{"formula": "rock-salt indium(III) nitride", "sg": "Fm-3m, no. 225", "xc": "MACE-MPA-0 (machine-learned potential)", "volume [Å³ per atom]": 12.9, "experiment": "InN (P63mc): volume 15.39 Å³/atom (diffraction)"}
{"formula": "Fe3TeO6", "sg": "R-3, no. 148", "xc": "GGA-PBEsol", "remark": "not the ground state", "volume [Å³ per atom]": 11.2}
{"formula": "Ba2Cu2CS", "sg": "P-6m2, no. 187", "xc": "PET-MAD-S 1.6 (machine-learned potential)", "volume [Å³ per atom]": 20.7}
{"formula": "alpha-magnesium dichloride", "sg": "R-3m, no. 166", "xc": "PBE+D3(BJ)", "volume [Å³ per atom]": 22.1, "experiment": "volume 21.88 Å³/atom (diffraction)"}
{"formula": "Ta3W3Al2C4", "sg": "P-3m1", "xc": "PET-OMat-S (machine-learned potential)", "volume [Å³ per atom]": 13.0}
{"formula": "YPd3N2I2", "sg": "Cc, no. 9", "xc": "GGA-PBEsol", "volume [Å³ per atom]": 21.8}
{"formula": "ordered W0.5Mo0.5S2", "sg": "P-6m2, no. 187", "case": "0.5 GPa", "xc": "r2SCAN+D3(BJ)-ATM", "volume [Å³ per atom]": 18.0}
{"formula": "YNbO4", "sg": "P21", "case": "-3% biaxial strain in the (001) plane", "xc": "GGA-PBEsol", "volume [Å³ per atom]": 11.4, "experiment": "unstrained YNbO4 (C2/c): volume 12.36 Å³/atom (diffraction)"}
{"formula": "BaGd2B18", "sg": "P4/mmm, no. 123", "xc": "PBE+U", "volume [Å³ per atom]": 10.3}
{"formula": "La2Pt3Pd3", "sg": "P-4m2, no. 115", "case": "biaxial ε_∥ = -2%, (100) plane", "xc": "GGA-PBEsol", "volume [Å³ per atom]": 18.0}
{"formula": "rock-salt NaF", "sg": "Fm-3m", "case": "at 9 GPa", "xc": "r²SCAN", "volume [Å³ per atom]": 10.7, "experiment": "NaF (Fm-3m) at ambient pressure: volume 12.49 Å³/atom (341 K, diffraction)"}
{"formula": "Al2Cu", "sg": "I4/mcm, no. 140", "case": "9 GPa", "xc": "GGA-PBEsol", "volume [Å³ per atom]": 13.5, "experiment": "Al2Cu (I4/mcm) at ambient pressure: volume 14.96 Å³/atom (diffraction)"}
{"formula": "Ga2Sb2Se3Te3", "sg": "Cm, no. 8", "xc": "PBE+D3(BJ)", "volume [Å³ per atom]": 27.0}
{"formula": "Sn2GeSiTe8", "sg": "Pmmm", "xc": "r²SCAN", "volume [Å³ per atom]": 32.7}
{"formula": "Mo3Pt", "sg": "Pm-3m, no. 221", "xc": "DFT-LDA", "volume [Å³ per atom]": 14.8, "experiment": "Mo3Pt (Pm-3n): volume 15.50 Å³/atom (diffraction)"}
{"formula": "PbGe11", "sg": "P3m1, no. 156", "xc": "GFN1-xTB (tight binding)", "volume [Å³ per atom]": 25.5}
{"formula": "red mercury(II) iodide", "case": "biaxial ε_∥ = +1.2%, (001) plane", "xc": "vdW-DF-cx", "remark": "doubtful: it relaxed to a cell whose proportions differ from the given one's by over 8%", "volume [Å³ per atom]": 37.5, "experiment": "unstrained HgI2 (P42/nmc): volume 39.46 Å³/atom (diffraction)"}
{"formula": "stannous oxide (SnO)", "sg": "Pmn21, no. 31", "case": "biaxial ε_∥ = -3%, (010) plane", "xc": "rVV10", "volume [Å³ per atom]": 18.7, "experiment": "unstrained SnO (P4/nmm): volume 18.13 Å³/atom (296 K, diffraction)"}
{"formula": "iron monoaluminide (FeAl)", "sg": "Pm-3m, no. 221", "case": "biaxial ε_∥ = -2%, (110) plane", "xc": "MEAM (force field)", "volume [Å³ per atom]": 12.1, "experiment": "unstrained FeAl (Pm-3m): volume 12.32 Å³/atom (diffraction)"}
{"formula": "Rh2NiAgAl12", "sg": "I4/mmm, no. 139", "case": "6 GPa", "xc": "GGA-PBEsol", "volume [Å³ per atom]": 14.3}
{"formula": "HfW2MoN4", "sg": "P-6m2", "case": "+1.5% uniaxial strain along [0001]", "xc": "SevenNet-l3i5 (machine-learned potential)", "volume [Å³ per atom]": 10.7}
{"formula": "ordered GeS0.5Se0.5", "sg": "Pmn21, no. 31", "case": "uniaxial [100] strain of -0.5%", "xc": "rev-vdW-DF2", "volume [Å³ per atom]": 22.3}
{"formula": "TaCr5N6", "sg": "P-6m2, no. 187", "case": "biaxial ε_∥ = +1.5%, (0001) plane", "xc": "GGA-PBE", "volume [Å³ per atom]": 8.8}
{"formula": "InB5N3P3", "sg": "P3m1", "xc": "rev-vdW-DF2", "volume [Å³ per atom]": 10.2}
{"formula": "Nd2NiO4", "sg": "I4/mmm, no. 139", "case": "biaxial ε_∥ = -1%, (110) plane", "xc": "PET-OMat-S (machine-learned potential)", "volume [Å³ per atom]": 13.7, "experiment": "unstrained Nd2NiO4 (I4/mmm): volume 12.96 Å³/atom (diffraction)"}
{"formula": "Co2ZrSi6", "sg": "P-3m1, no. 164", "xc": "GGA-PBEsol", "volume [Å³ per atom]": 14.4}
{"formula": "alpha-iron", "case": "uniaxial [110] strain of +1.5%", "xc": "MEAM (force field)", "volume [Å³ per atom]": 11.8, "experiment": "unstrained Fe (Im-3m): volume 11.78 Å³/atom (diffraction)"}
{"formula": "MgH4O2Cl2", "sg": "C2/m", "xc": "GGA-PBE", "volume [Å³ per atom]": 13.6, "experiment": "volume 12.65 Å³/atom (298 K, diffraction)"}
{"formula": "Ba2ZrSnO6", "sg": "P4/mmm", "xc": "r²SCAN", "volume [Å³ per atom]": 14.5}
{"formula": "lanthanum silver oxysulfide (LaAgOS)", "sg": "P3m1, no. 156", "xc": "PET-OMat-S (machine-learned potential)", "volume [Å³ per atom]": 22.3, "experiment": "LaAgOS (P4/nmm): volume 18.74 Å³/atom (diffraction)"}
{"formula": "Hf2ZrTiO8", "sg": "R3m, no. 160", "case": "6 GPa", "xc": "PET-OMAD-S (machine-learned potential)", "volume [Å³ per atom]": 10.1}
{"formula": "InGa2Sb3", "sg": "Imm2, no. 44", "xc": "rev-vdW-DF2", "volume [Å³ per atom]": 32.2}